First-principles data

compound; symmetry; system; functional; remark; volume per atom [Å³/atom]; measured
Bi2Ag2CaLi2; R-3m; -; r2SCAN; -; 23.2; -
Pb2CaTe3; C2/c; -; PBEsol; -; 32.9; -
Mo5W4Nb; P4/mmm; -; PBEsol; -; 15.6; -
Mn2Ge; P6_3/mmc; -1% uniaxial strain parallel to [0001]; mBEEF; doubtful; 13.5; -
Ba4TeSI2; Cmmm; -; MACE-MPA-0 (machine-learned potential); -; 40.3; -
W8Re; I4/mmm; -; SCAN+rVV10; -; 15.5; -
CoCeSb2; P4/nmm; parallel (FM) spin order; LDA; -; 21.4; -
SnTaZrS6; Cm; -; optPBE-vdW; -; 23.1; -
BiIn5Ag2Ni2; P3m1; ε_biax = +3% in the (0001) plane; SevenNet-0 (machine-learned potential); -; 22.2; -
orthorhombic Bi2Se3; Pnma; +1.5% biaxial strain in the (001) plane; PBEsol; -; 28.0; unstrained Bi2Se3 (Pnma): volume = 28.11 Å³/atom (diffraction)
In5Au2; C2/m; -; HSE06; -; 23.9; -
Sn4AgPd15; P4/mmm; -; r2SCAN; -; 15.9; -
GaIn4Au3Ba2; P-4m2; ε_biax = -0.5% in the (100) plane; r2SCAN; -; 26.2; -
GaRuC; P2_1/m; -; r2SCAN; -; 12.5; -
Co2RuTa; I4/mmm; ε_biax = +0.8% in the (001) plane; r2SCAN; -; 12.8; -
beta-antimony tetroxide; C2/c; -; MACE-MPA-0 (machine-learned potential); -; 13.8; volume = 12.66 Å³/atom (diffraction)